{"formula": "tetragonal Cu2TlAlSe4", "sg": "#121", "xc": "r²SCAN", "formation energy per atom [eV per atom]": -0.53}
{"formula": "cubic TaMn2Ga", "sg": "#225", "xc": "PBEsol", "formation energy per atom [eV per atom]": -0.24}
{"formula": "monoclinic W2P3", "sg": "#12", "xc": "r²SCAN", "formation energy per atom [eV per atom]": -0.39}
{"formula": "monoclinic Rb2Al2Se3S", "sg": "#6", "xc": "MACE-MPA-0 (machine-learned potential)", "formation energy per atom [eV per atom]": -1.18}
{"formula": "cubic Ti3IrN", "sg": "#221", "xc": "PET-OMat-S (machine-learned potential)", "formation energy per atom [eV per atom]": -1.12}
{"formula": "Cu5AgP", "sg": "P4/mmm", "xc": "PET-OMat-S (machine-learned potential)", "formation energy per atom [eV per atom]": 0.02}
{"formula": "tetragonal GdCoGe3", "sg": "#107", "xc": "SevenNet-l3i5 (machine-learned potential)", "formation energy per atom [eV per atom]": -0.56}
{"formula": "CsCl-type ScAs", "expt.": "ScAs (Fm-3m): formation enthalpy = -268 kJ/mol (298 K, thermochemical tables)", "xc": "mBEEF", "formation energy per atom [eV per atom]": -0.93}
{"formula": "ZnSn3O4", "sg": "I4mm", "xc": "HSE06+D3(BJ)", "remark": "doubtful: it includes the strain energy of another functional's geometry", "formation energy per atom [eV per atom]": -1.22}
{"formula": "Co2Cu4AgAl", "sg": "Pmm2", "xc": "RPA@PBEsol", "remark": "doubtful: it includes the strain energy of another functional's geometry", "formation energy per atom [eV per atom]": 0.07}
{"formula": "tetragonal NbW4Cr5", "sg": "#123", "xc": "PBEsol", "formation energy per atom [eV per atom]": 0.03}
{"formula": "rhombohedral Ta3WB3", "sg": "#160", "xc": "PBEsol", "formation energy per atom [eV per atom]": -0.42}